First-principles data

SrCaSe4 [C2/m] | MACE-MPA-0 (machine-learned potential) | volume 29.4 Å³ per atom
In3Al4AsP6 [R3m] | PET-OMAD-S (machine-learned potential) | shear modulus (Hill average) 34.20 GPa | Young's modulus (Hill average) 88.63 GPa | elastic constant C11 123.7 GPa | elastic constant C12 49.76 GPa | elastic constant C13 41.43 GPa | elastic constant C33 138.7 GPa
cubic antiperovskite Ca₃GeO [Pm3̄m] | r²SCAN | energy of formation -1.74 eV per atom
HRhS₂ [Pmn2₁] | evGW0@r2SCAN | calculated smallest direct gap 1.336 eV | median energy of the optical transitions 3.509 eV
InBSb₂ [P3m1] | HSE12s | calculated band gap 0.00 eV
carbon diselenide [P4₂/mnm], starting from the P41212 structure | rVV10 | volume 29.4 Å³ per atom
ZnIn₂SnN₄ [Pm] | r²SCAN | volume 14.6 Å³ per atom
Co₂MnGa [P4/mmm], P4/mmm (form 2) before relaxation | r²SCAN | density 8.737 g/cm³ | mean distance to the nearest neighbour 2.465 Å | lattice constant a 3.992 Å | lattice constant c 2.892 Å | shortest distance from Co to another atom 2.465 Å
NbZnNO [P4/nmm] | BEEF-vdW | volume 11.3 Å³ per atom
MgZrNi₂Sb₂ [R3m] | r²SCAN | density 7.050 g/cm³ | mean distance to the nearest neighbour 2.601 Å | lattice constant a 4.290 Å | lattice constant c 21.12 Å | mean distance from the Mg site to its 10 nearest neighbours 2.865 Å
Na₄CdAs₂ [R3̄m], biaxial ε_∥ = -1.2%, (0001) plane | HSE06 | volume 28.1 Å³ per atom
NbRu₄Mo [C2/m] | MACE-MPA-0 (machine-learned potential) | bulk modulus 310 GPa
K₄TaNb₃N₈ [P4̄] | r²SCAN | energy of formation -1.07 eV per atom
Cr₃Te₄ [R3̄] | BEEF-vdW (remark: doubtful: it includes the strain energy of another functional's geometry) | energy of formation -0.11 eV per atom
NbSnSe₄ [C2/m] | rev-vdW-DF2 | volume 24.5 Å³ per atom
ZrFe₂Sn [Fm3̄m] | MS-B86bl (remark: doubtful) | mean electron mass 1.33 electron masses
CdScPdNi [F4̄3m] | OFR2 | calculated band gap 0.00 eV
K5CuP2 [R-3m] | PET-OMat-S (machine-learned potential) | bulk modulus 19 GPa
θ-Al₂Cu [I4/mcm], uniaxial strain ∥ [100]: -0.75% | r²SCAN | volume 14.4 Å³ per atom [lab value: unstrained Al2Cu (I4/mcm): volume 14.96 Å³/atom (diffraction)]
Na3NbSe2Te2 [Fmm2] | PET-OMat-S (machine-learned potential) | volume 30.0 Å³ per atom
CsCaI3 [Cmcm], on the lattice of CsPbI3 | evGW@r2SCAN | calculated band gap 6.82 eV
TiRuRhAl [F4̄3m] | PET-OMat-S (machine-learned potential) | volume 14.1 Å³ per atom
Ru₂CoAl [P4/mmm] | optPBE-vdW | net moment 0.43 μB per atom
C₁₂H₁₆Cl₂AuN₄O₂ [P1̄], at 4 GPa | r2SCAN+D4 | volume 8.5 Å³ per atom